DFT results

HgZn3SeTe3 (#38), neutral Zn vacancy (VZn) (next to 1 Se and 3 Te), 32-atom cell, from the pure elements / optPBE-vdW (remark: doubtful: it includes the strain energy of another functional's geometry) / formation energy 1.42 eV
HfZrS2Te2, neutral Te vacancy (VTe) (next to 2 Hf and 1 Zr) in a sheet, 36-atom cell / PBEsol / work function Φ 4.85 eV
B20 TcSi, Zn on the Si site (ZnSi), 1 in 16 / r2SCAN+SOC / near-Fermi-level density of states (DOS, window half-width ≈ 0.4 eV) 0.665 states/eV per atom
TiAg2Al9 (#123), Mg on the Ag site (MgAg), 1 in 8 / optB88-vdW / near-Fermi-level density of states (DOS, window half-width ≈ 0.4 eV) 0.406 states/eV per atom
WMo3S3Se5 (#1), neutral Se-on-S antisite (SeS) (site 3 of 3), 24-atom cell, from the pure elements / vdW-DF-cx (remark: doubtful: it includes the strain energy of another functional's geometry) / formation energy 0.80 eV
Ir2Co (#12), (100) surface plane, 14.0 Å film / r2SCAN / avg. NN distance r_NN 2.551 Å / film thickness measured between the outermost atomic centers 12.75 Å / minimum nearest-neighbour distance 2.508 Å
AsSe2 (#12) / HSE12s / calculated minimum direct band gap 1.644 eV
wurtzite zinc(II) oxide, Pt on the Zn site (PtZn), 1 in 18 / PBEsol / substitutional energy 5.36 eV
wolframite-type gallium orthotantalate, C on the O site (CO) (next to 2 Ga and 1 Ta), 12.5% C / Hartree-Fock+SOC / calculated maximum gap around the Fermi energy 10.29 eV / calculated energy gap between occupied and unoccupied states 10.29 eV; vs expt.: undoped GaTaO4 (P2/c): band gap 4.61 eV (powder, diffuse reflectance)
TaCoAl5 (#123) / r2SCAN+rVV10 / near-Fermi-level density of states (DOS, window half-width ≈ 0.4 eV) 0.435 states/eV per atom
layered antiperovskite Na4OI2, (100) surface plane, 6.9 Å film / r2SCAN / ionization energy 4.51 eV
CdSe (P42/mnm), (001) surface, 4.3 Å film / HSEsol / CBM depth below vacuum 3.42 eV; vs expt.: CdSe (wurtzite, P63mc): electron affinity 4.95 eV (300 K)